We ran HSE06 on BaLi$_2$S$_4$Sn [I-42m] and found that its calculated smallest direct band-gap energy E$_g$,dir is 3.51 eV. When it is measured, the band gap is 3.07 eV (tetragonal).
When FeGeTh [I4$_1$md] is calculated with r2SCAN, the volumetric mass density is 9.45 g/cm^3, the energy relative to competing phases is 185 meV atom⁻¹, the crystal binding energy relative to isolated atoms is 5.25 eV atom⁻¹ and the Fermi-level density of states is 0.59 per eV per atom.
When Br$_9$Cs$_2$Rb$_7$ [Amm2] is calculated with r2SCAN+rVV10, the calculated smallest direct band-gap energy E$_g$,dir is 4.11 eV.
When BiNaO$_6$Sr$_3$ [R-3c] is calculated with r2SCAN, the enthalpy of formation is -2.33 eV atom⁻¹.
When Gd$_2$Ge$_2$In [P4/mbm] is calculated with PBE, the cell volume per atom is 23.8 Å^3/atom. Experiment gives it a volume of 22.78 Å³/atom (120 K, diffraction).
We ran r2SCAN+U on Ag$_2$F$_8$Ti [P-1] and found that its largest atom-resolved magnetic moment is 0.50 μ_B, its magnetisation μ$_{0M}$ is 0.00 T and its min(E$_{non}$-FM) − E$_{FM}$ is -23.6 meV per magnetic atom.
When (C$_6$H$_2$O$_2$Cl$_2$)(Br$_2$) [P-1] is calculated with r2SCAN, the enthalpy of formation is -0.17 eV atom⁻¹.
When BeHfSe [R-3m] (no spin) is calculated with r2SCAN, the enthalpy of formation is -0.76 eV atom⁻¹.